{"compound": "Sr3Po2Br2", "space_group": "R-3m, No. 166", "system": "rubidium atom occupying a strontium lattice site", "method": "the study of a defect (r²SCAN+rVV10, against HSE06's band edges, with one trapped carrier's self-interaction removed)", "defect formation energy at mid-gap under the most favorable growth conditions [eV]": 0.38}
{"compound": "(111)-oriented MnCo3B2 surface", "space_group": "Fmm2, No. 42", "method": "r2SCAN", "γ_surf [J/m²]": 2.56}
{"compound": "beta-GaAlO3", "system": "vanadium atom occupying an aluminum lattice site", "method": "r²SCAN, against HSE06's band edges", "donor level below the CBM [eV]": 2.54, "distance of the deepest charge transition level from the closer band edge [eV]": 2.54, "acceptor transition level relative to the valence band maximum [eV]": 4.75}
{"compound": "MgAl2Te4", "space_group": "R-3m, No. 166", "method": "HSE06+D3", "volume per atom [Å³ per atom]": 29.2}
{"compound": "Zr3Ru4Bi", "space_group": "Im-3m", "method": "r²SCAN+rVV10", "formation energy from the elements [eV/atom]": -0.44}
{"compound": "(100)-oriented Lu2MnMo2O12 surface", "space_group": "Pbcn, No. 60", "system": "slab: large", "method": "the study of adsorption in HSE06 (starting from r²SCAN's structures)", "adsorption energy E_ads of F at the HSE06 level [eV]": 1.77}
{"compound": "LiRh3O6", "space_group": "Cm, No. 8", "method": "r2SCAN", "volume per atom [Å³ per atom]": 10.2}
{"compound": "Ti3Cu3O", "space_group": "Fd-3m, No. 227", "method": "r2SCAN", "theoretical bandgap energy [eV]": 0.00}
{"compound": "Li4Zn3S5", "space_group": "R3m, No. 160", "system": "phosphorus atom occupying a sulfur lattice site", "method": "r2SCAN", "acceptor emission bandwidth at RT [eV]": 0.48}
{"compound": "Zn3Be8GaTe12", "space_group": "P1, No. 1", "system": "no spin", "method": "r²SCANh", "volume per atom [Å³ per atom]": 24.6}
{"compound": "MnNi8Zn3N3", "space_group": "Pmma, No. 51", "method": "r2SCAN", "volume per atom [Å³ per atom]": 10.5}
{"compound": "(120)-oriented SiAs2Te4 surface", "space_group": "P42/m, No. 84", "method": "r²SCAN+rVV10", "γ_surf [J/m²]": 0.28}
{"compound": "CaBi2O5", "space_group": "Pbca", "system": "neutral Bi vacancy", "method": "r2SCAN", "change in net spin moment caused by a single vacancy [μB]": 1}
{"compound": "Ca12Ti11H2O33", "space_group": "P1, No. 1", "system": "neutral titanium vacancy, Ti-rich", "method": "r²SCAN+U", "defect formation energy [eV]": 2.16}
{"compound": "Sc2V2O7", "space_group": "Fd-3m, No. 227", "method": "r2SCAN", "modulus of rigidity (G) [GPa]": 99, "E-modulus [GPa]": 259}
{"compound": "Sr3YScO6", "space_group": "R-3c, No. 167", "method": "an estimate of Ce³⁺'s light (r²SCAN+U ΔSCF and a learned potential's force constants)", "estimated Ce³⁺ Stokes shift [eV]": 0.23, "estimated spectral width of each of the two luminescence bands of trivalent cerium at 300 K [meV]": 205}
{"compound": "FeTeSe", "space_group": "P212121, No. 19", "method": "r2SCAN", "bulk modulus B_0 [GPa]": 54}
{"compound": "Sr9Lu3ScGa2O18", "space_group": "P-3, No. 147", "method": "an estimate of Ce³⁺'s light (PBEsol ΔSCF and a learned potential's force constants)", "estimated Ce³⁺ Stokes shift [eV]": 0.22, "estimated spectral width of each of the two luminescence bands of trivalent cerium at 300 K [meV]": 208}
{"compound": "(010)-oriented NbPt2 surface", "space_group": "Immm, No. 71", "method": "r2SCAN", "γ_surf [J/m²]": 2.39}
{"compound": "Ni10Co5O16", "space_group": "R-3m, No. 166", "method": "r²SCANh", "theoretical bandgap energy [eV]": 2.49}
{"compound": "(311)-oriented Ta3V3C surface", "space_group": "Fd-3m, No. 227", "method": "r2SCAN", "γ_surf [J/m²]": 3.19}
{"compound": "LiCrF6", "space_group": "Pna21, No. 33", "method": "r²SCAN+U+rVV10", "calculated density [g cm⁻³]": 3.07, "energy relative to the most stable decomposition products [meV atom⁻¹]": 34}
{"compound": "LaIrSe3", "space_group": "Pnma, No. 62", "method": "r²SCAN+rVV10", "formation energy from the elements [eV/atom]": -1.34}
{"compound": "In5Al7N7", "space_group": "Cm, No. 8", "method": "r2SCAN", "magnetic moment [μB per atom]": 0.00}